wurtzite AlAs (space group P63mc), -3.6% uniaxial strain along [11-20], other dimensions held; HSE06@PBE; computed band-gap energy: 2.10 eV; vs lab value: unstrained AlAs (F-43m): band gap 2.16 eV (approximate)
rhombohedral ordered Ga0.5Al0.5Sb (space group #160), -1.5% uniaxial strain parallel to [11-20]; PBE0@PBE; computed band-gap energy: 1.56 eV
Ti2N2ClBr, free-standing 2D crystal; DFT-HSE06; computed band-gap energy: 1.79 eV
trigonal PbSi3C3Sn (space group #156), -3% uniaxial strain parallel to [11-20]; rev-vdW-DF2; computed band-gap energy: 0.00 eV
tetragonal SrCaNb2O6 (space group #123); DFT-HSE06; computed band-gap energy: 0.00 eV
SnSe2, sheet, +1% biaxial strain in its plane; HSE06@PBE; computed band-gap energy: 1.43 eV
tetragonal Ti2NbN3 (space group #139), +1.5% isotropic strain within the (001) plane; LAK; computed band-gap energy: 0.00 eV
RuSi (space group P213), on the lattice of NiSi; TPSS; computed band-gap energy: 0.25 eV; vs lab value: unstrained RuSi (P213): band gap 0.26 eV (electrical transport)
hexagonal HfMoN2 (space group #187), +1.5% biaxial (0001) strain at constant perpendicular cell length; DFT-PBEsol; computed band-gap energy: 0.00 eV
tetragonal KLaTi2O6 (space group #123), -0.8% isotropic strain within the (001) plane; DFT-r2SCAN; computed band-gap energy: 2.27 eV
hcp rhenium; vdW-DF-C09; computed band-gap energy: 0.00 eV; vs lab value: band gap 0 eV (a metal, no gap)
trigonal lanthanum yttrium oxide (space group #156), -1.2% uniaxial strain parallel to [1-100]; HSE06@PBE; computed band-gap energy: 5.92 eV
C15 TaV2, -1.5% isotropic strain within the (001) plane; vdW-DF2; computed band-gap energy: 0.00 eV; vs lab value: unstrained TaV2 (C-15, Fd-3m): band gap 0 eV (a metal, no gap)
tetragonal NbRu2Al (space group #123), [100] axis strained by +2.4%, remaining dimensions unchanged; DFT-PBE; computed band-gap energy: 0.00 eV
monoclinic InGa4AlN6 (space group #8), +1% isotropic strain within the (010) plane; HSE06@PBE; computed band-gap energy: 2.61 eV
c-boron phosphide; GW (G0W0@PBE); computed band-gap energy: 1.98 eV; vs lab value: band gap 2.0 eV (adamantine, 300 K)
rhombohedral scandium aluminate (space group #161); GW (G0W0@PBE); computed band-gap energy: 7.36 eV
tetragonal germania, pressurized to 4 GPa; DFT-PBEsol; computed band-gap energy: 1.79 eV; vs lab value: GeO2 (rutile, P42/mnm) at ambient pressure: band gap 4.6 eV
aluminum antimonide, +1% isotropic strain within the (111) plane; HSE06@PBE; computed band-gap energy: 1.64 eV; vs lab value: unstrained AlSb (F-43m): band gap 1.6 eV (300 K)
monoclinic AuGaI4 (space group #12), pressurized to 3 GPa; HSE06@PBE; computed band-gap energy: 0.81 eV
NaCl-type lanthanum monosulfide, pressurized to 4.5 GPa; rSCAN; computed band-gap energy: 0.00 eV; vs lab value: LaS (Fm-3m) at ambient pressure: band gap 0 eV (a metal, no gap)
orthorhombic CsSnI2Br (space group #74), C2/m ordering; PBE0@PBE; computed band-gap energy: 1.30 eV; vs lab value: CsSnI2Br (phase not stated): optical gap 1.37 eV (Tauc plot)
antiperovskite Co3SnC (space group Pm-3m), +1.2% biaxial strain in the (001) plane; WC; computed band-gap energy: 0.00 eV
B4 magnesium sulphide; DFT-HSE06; computed band-gap energy: 4.45 eV